According to vdW-DF-cx, TlCu2InCl6 (space group No. 148) (at 2 GPa) (remark: doubtful: it relaxed to a cell whose proportions differ from the given one's by over 8%) has a cell volume per atom of 24.4 A^3/atom.
At the DFT-r2SCAN level, SnO2 (space group P21) shows a cell volume per atom of 22.2 A^3/atom. In experiments on SnO2 (P42/mnm), the volume is 11.92 Å³/atom (diffraction).
According to DFT-PBEsol, Cd4SnGeO8 (space group C2/m) has a cell volume per atom of 13.3 A^3/atom.
According to r2SCAN+rVV10, 1T-hafnium(IV) sulfide (space group No. 164) has a cell volume per atom of 22.2 A^3/atom.
At the DFT-r2SCAN level, KMgSb (space group P4/nmm) shows a cell volume per atom of 32.0 A^3/atom. In experiments on KMgSb (P4/nmm), the volume is 31.65 Å³/atom (diffraction).
According to DFT-r2SCAN, GaAsS4 (space group No. 82) (at 3 GPa) has a cell volume per atom of 21.7 A^3/atom.
At the TPSS level, GeSi5C2 (space group No. 38) (at 3 GPa) shows a cell volume per atom of 14.9 A^3/atom.
According to MACE-MPA-0 (machine-learned potential), BiAlO2S (space group No. 99) has a cell volume per atom of 15.4 A^3/atom.
At the SevenNet-l3i5 (machine-learned potential) level, Ba2CaGeTe4 (space group P2/m) shows a cell volume per atom of 37.0 A^3/atom.
According to DFT-r2SCAN, Sc2Zr2CoNiZn2 (space group I4mm) (at 2 GPa) has a cell volume per atom of 16.8 A^3/atom.
At the optPBE-vdW level, B3 beryllium monosulfide shows a cell volume per atom of 14.7 A^3/atom.
According to DFT (LDA), Ta3NbNi2 (space group Fmm2) has a cell volume per atom of 14.9 A^3/atom.
At the PET-OMat-S+D3(BJ) (machine-learned potential) level, Sc4Se3SCl4 (space group Fmm2) shows a cell volume per atom of 23.9 A^3/atom.
According to DFT-r2SCAN, WIrCu (space group No. 129) has a cell volume per atom of 13.9 A^3/atom.
According to DFT-PBEsol, CaCdZn2S4 (space group Amm2) has a cell volume per atom of 23.0 A^3/atom.
At the HISS level, KRb3H4Po4 (space group No. 44) shows a cell volume per atom of 34.0 A^3/atom.
According to HSE06+D3(BJ), AsS2 (space group No. 5) has a cell volume per atom of 21.8 A^3/atom.
According to DFT-r2SCAN, Fr2NbOF5 (space group I4mm) has a cell volume per atom of 23.0 A^3/atom.
At the DFT-r2SCAN level, Ti3Cu4Ge2 (space group No. 189) shows a cell volume per atom of 14.0 A^3/atom.
According to WC, Cu3Se2 (space group No. 155) has a cell volume per atom of 16.7 A^3/atom. Measurements on Cu3Se2 (P-421m) find a volume of 17.56 Å³/atom (diffraction).
At the PET-OMat-S (machine-learned potential) level, CaLaCoCu (space group C2) shows a cell volume per atom of 22.8 A^3/atom.
At the MS0 level, In3Al3Sb2As4 (space group No. 156) (at 1 GPa) shows a cell volume per atom of 27.5 A^3/atom.
At the DFT-r2SCAN level, ZrTa2VSi2 (space group No. 8) shows a cell volume per atom of 16.1 A^3/atom.
According to r2SCAN+rVV10, InGa3SbAs3 (space group No. 6) has a cell volume per atom of 25.3 A^3/atom.